When Ge2Si3C5 (space group P3m1) (biaxial ε_∥ = +1.5%, (0001) plane) is calculated with GFN1-xTB (tight binding), the strain energy E_s is 7.182 meV atom⁻¹ and the direction-averaged in-plane stress σ_ip (positive for tension) is 6.386 GPa. We ran HSE06@PBE on B2AsSb (space group P3m1) (biaxial ε_∥ = -0.8%, (0001) plane) and found that its theoretical smallest direct gap is 1.861 eV. We ran PBE+D3(BJ) on NiO2 (space group Cmcm) (in the CuO2 lattice) and found that its density of states within about 0.2 eV of the Fermi energy is 0.630 states/eV per atom. When La2FeScO6 (space group P4/mmm) is calculated with GGA-PBE (remark: doubtful), the magnetic moment per atom is 0.17 Bohr magnetons per atom. We ran HSEsol on K4CrPtF12 (space group R-3m) (biaxial ε_∥ = +1.5%, (0001) plane) and found that its theoretical band gap E_g is 0.00 eV. When HfTiV2O8 (space group Imm2) is calculated with LDA, the cell volume per atom is 10.3 Å3/atom. We ran rigid-ion Morse (force field) on MgZn3O4 (space group R3m) (ε_[1-100] = -1%, uniaxial) and found that its cell volume per atom is 11.7 Å3/atom. We ran GGA-PBEsol on TlAlSe2 (space group I4/mcm) (biaxial ε_∥ = +0.75%, (100) plane) and found that its strain energy E_s is 0.684 meV atom⁻¹ and its direction-averaged in-plane stress σ_ip (positive for tension) is 0.563 GPa. When MnFePtPd5 (space group Pmmm) is calculated with LAK, the density of states within about 0.2 eV of the Fermi energy is 0.543 states/eV per atom, the near-E_F spin polarization is -47.12 % and the largest local spin magnetic moment μ_spin is 4.120 μ_B. When zinc-blende GaBi (ε_[001] = -0.8%, uniaxial) is calculated with r²SCAN, the ρ is 7.236 g/cc, the average nearest-neighbor distance is 2.749 angstrom, the d_min(Bi–first shell) is 2.749 angstrom, the longest Bi–X distance (X = first-shell neighbor) is 2.749 angstrom and the mean transverse normal strain is 0.271 %. We ran HSE06@PBE on W2Mo2SeTe7 (space group Pm) (ε_[010] = -1%, uniaxial) and found that its theoretical smallest direct gap is 1.289 eV. We ran GGA-PBE on Sc2GeSiO7 (space group Cm) (pressurized to 4 GPa) and found that its longest O–X distance (X = first-shell neighbor) is 1.761 angstrom and its ΔV/V_0 is -2.743 %. We ran GGA-PBEsol on Nb4AsP3 (space group C2) (ε_[010] = +3%, uniaxial) and found that its cell volume per atom is 16.2 Å3/atom. We ran PET-OMat-S (machine-learned potential) on In3ScN4 (space group Pm) and found that its incompressibility is 123 GPa. When B20 MnSi (biaxial ε_∥ = +0.5%, (001) plane) is calculated with GGA-PBE, the magnetic moment per atom is 0.48 Bohr magnetons per atom. When unstrained MnSi (P213) is measured, the saturation moment per atom is 0.2 μB (below Curie temperature). When RuPdSi2 (space group Pmn21) is calculated with PET-OMat-S (machine-learned potential), the incompressibility is 185 GPa. We ran LAK on Sn2Te3S (space group Cm) (+3% biaxial strain in the (010) plane) and found that its density of states within about 0.4 eV of the Fermi energy is 0.264 states/eV per atom. When ScLaAl2O6 (space group P-3m1) is calculated with GGA-PBEsol, the lowest optical phonon frequency at Γ (imaginary shown as negative) is 106.7 cm⁻¹. When GeC5Si2 (space group Cm) (-2% uniaxial strain along [100]) is calculated with HSE06@PBE, the theoretical band gap E_g is 2.04 eV. When SnSiO4 (space group Cmmm) (under +4.5% shear between [100] and [010]) is calculated with GGA-PBEsol (remark: without LO-TO splitting), the maximum zone-center phonon frequency (no LO-TO splitting) is 823 cm⁻¹. We ran GGA-PBEsol on TaNbRu5Co (space group Immm) (ε_[100] = +1.5%, uniaxial) and found that its density of states within about 0.2 eV of the Fermi energy is 1.185 states/eV per atom. We ran PET-OMat-S (machine-learned potential) on body-centered cubic Au and found that its cell volume per atom is 18.0 Å3/atom. When Au (Fm-3m) is measured, the volume is 16.88 Å³/atom (293 K, diffraction). We ran WC on TaWMo2P4 (space group Pmm2) and found that its density of states within about 0.2 eV of the Fermi energy is 0.379 states/eV per atom. When GeTiO4 (space group P312) is calculated with r²SCAN, the conduction-band effective mass is 1.92 m_e.